First-principles data

compound & space group & system & theory & remark & result & experiment \\
\hline
TiCu$_2$Sn & P4/mmm, No. 123 & lattice parameters set to TiCu$_2$Ge values & HSE & - & computed bandgap 0.0 eV & - \\
TiAuIn$_2$ & P4/mmm, No. 123 & - & vdW-DF3-opt1 & - & formation energy -0.2 eV/atom & - \\
ScInN2 & R-3m & -0.75% biaxial strain in the (0001) plane & GGA-PBEsol & - & volume 12 A^3/atom & - \\
MgZn$_2$SSe$_2$ & Imm2, No. 44 & - & GGA-PBEsol & - & formation energy -0.9 eV/atom & - \\
Ti$_4$IrAu & P4/mmm, No. 123 & - & r²SCAN & - & (ρλ)_c 32.15 10⁻¹⁶ Ω m² & - \\
Zn$_6$HgSe$_3$Te$_4$ & R3m, No. 160 & - & MACE-MPA-0 (machine-learned potential) & - & formation energy -0.5 eV/atom & - \\
PdSnS$_2$ & R$\bar{3}$m, No. 166 & - & GGA-PBEsol & - & Debye temperature Θ$_D$ from the average sound velocity 277.6 K & - \\
GeSi$_2$ & P3m1, No. 156 & uniaxial strain ε = +2.4% along [0001] & GFN1-xTB (tight binding) & - & total energy per atom referenced to zero strain 5.106 meV atom⁻¹; uniaxial stress (tension positive) 2.974 GPa & - \\
LuBiO$_4$ & P2/c, No. 13 & - & AM05 & - & volume 13 A^3/atom & - \\
BaLaAu$_2$Sn$_2$ & P$\bar{3}$m1, No. 164 & uniaxial strain ε = +0.5% along [0001] & DFT-LDA & - & DOS within ~0.2 eV of E$_F$ 0.626 states/eV per atom & - \\
ordered CdSe$_{0.5}$S$_{0.5}$ & P$\bar{4}$m2, No. 115 & - & revM06 & - & computed bandgap 3.0 eV & - \\
BeHgMg$_2$Te$_4$ & P$\bar{4}$2m, tetragonal & - & GGA-PBEsol & - & polycrystalline longitudinal sound velocity 3.490 km s⁻¹; aggregate shear-wave velocity V$_S$ 1.754 km s⁻¹; Debye temperature Θ$_D$ from the average sound velocity 187.6 K & - \\
Mg$_5$VO$_6$ & C2/m, No. 12 & - & DFT-LDA & - & maximum spin magnetic moment on a single atom 2.572 μB & - \\
MnCrB2 & Amm2 & - & HSE & - & computed bandgap 0.0 eV & - \\
Sc3Co & P63/mmc & - & DFT-LDA & - & DOS within ~0.2 eV of E$_F$ 1.474 states/eV per atom & - \\
HfZrPd2 & Pmmm & - & HSE & - & formation energy -0.7 eV/atom & - \\
In3GaSeS3 & Pm & -2% biaxial strain in the (001) plane & DFT-LDA & - & computed direct gap E$_g$,dir 1.607 eV & - \\
BeLi2Br4 & I-42m & - & HSE & - & computed direct gap E$_g$,dir 6.351 eV & - \\
Al2Se3 & Cc & - & HLE16 & - & ε$_∞$ (isotropic average) 4.735; orientationally averaged refractive index in the long-wavelength limit 2.176 & - \\
BaSrSc4In2Ga2 & Amm2 & - & r²SCAN & - & formation energy -0.4 eV/atom & - \\
zinc-blende InSb & F-43m & +2.4% uniaxial strain along [110] & GAM & - & total energy per atom referenced to zero strain 2.975 meV atom⁻¹; uniaxial stress (tension positive) 1.080 GPa & - \\
GaAl2N3 & P4/nmm & -1.2% biaxial strain in the (110) plane & DD-RSH-CAM & - & computed direct gap E$_g$,dir 4.428 eV & GaAl2N3 (alloy, P63mc): band gap = 4.87 eV (film, optical transmittance and reflectance) \\
Sb$_3$GaP$_4$ & P3m1, No. 156 & - & HSE & without LO-TO splitting & highest-frequency Γ mode without LO–TO splitting 433 1/cm & - \\
ordered Sn$_{0.5}$Si$_{0.125}$Ge$_{0.375}$ & P3m1, No. 156 & - & MS-B86bl & - & computed bandgap 0.0 eV & - \\